First-principles data

According to DFT-PBEsol, Ta$_{5}$Ge$_{3}$ [I4/mcm] (under biaxial strain of +1.2% in the (001) plane) has a near-Fermi-level density of states (DOS, window half-width ≈ 0.4 eV) of 0.383 states/eV per atom, a ΔE vs. the undeformed cell of 5.620 meV atom⁻¹ and a mean in-plane stress σ$_{∥}$ (positive = tensile) of 4.437 GPa.
At the DFT-PBEsol level, CsMnSb [P4/nmm] shows a mean atomic volume of 31.5 Å³ per atom.
According to SevenNet-l3i5 (machine-learned potential), InGaAsP [I212121] has a ΔE$_{f}$ of -0.31 eV atom⁻¹.
At the DFT (LDA) level, VNb2MoSi8 [P4/mmm] shows a calculated energy gap of 0.00 eV.
According to DFT-PBEsol, AuCuSnBi [P3m1] has a near-Fermi-level density of states (DOS, window half-width ≈ 0.2 eV) of 0.434 states/eV per atom, a free-carrier plasma energy averaged over all directions of 7.491 eV, a basal-plane Drude plasma energy ħω_p of 7.902 eV, a bare c-axis plasma frequency ω$_{p}$,c of 6.594 eV, a ρ$_{0λ}$ averaged over transport directions of 9.736 10⁻¹⁶ Ω m² and an in-plane ρλ product of 8.870 10⁻¹⁶ Ω m².
According to DFT-PBE, RhCu$_{2}$Al$_{3}$ [Fmm2] has a mean atomic volume of 14.3 Å³ per atom.
According to GFN1-xTB (tight binding), GaB4P5 [Cm] (+1.2% biaxial strain in the (001) plane) has a m$_{h}$* (harmonic average over directions) of 0.227 m_e, a ΔE vs. the undeformed cell of 3.337 meV atom⁻¹ and a mean in-plane stress σ$_{∥}$ (positive = tensile) of 3.139 GPa.
According to DFT-PBEsol, Ti$_{2}$MoVSi$_{4}$ [Pmmm] has a mean atomic volume of 13.8 Å³ per atom.
At the SevenNet-0 (machine-learned potential) level, In$_{2}$Os$_{2}$O$_{7}$ [Fd-3m] shows a mean atomic volume of 11.9 Å³ per atom.
According to DFT-HSE06, Li$_{5}$F$_{3}$Cl$_{2}$ [R-3m] has a calculated minimum direct band gap of 6.238 eV.
According to DFT-PBE, TiTaNbN$_{3}$ [C2/m] has a near-Fermi-level density of states (DOS, window half-width ≈ 0.4 eV) of 0.439 states/eV per atom.
At the DFT-PBEsol level, 15R-silicon carbide [R3m] (under biaxial strain of -1.5% in the (0001) plane) shows a mean atomic volume of 10.1 Å³ per atom. In experiments on unstrained SiC (P3m1), the volume is 10.34 Å³/atom (diffraction).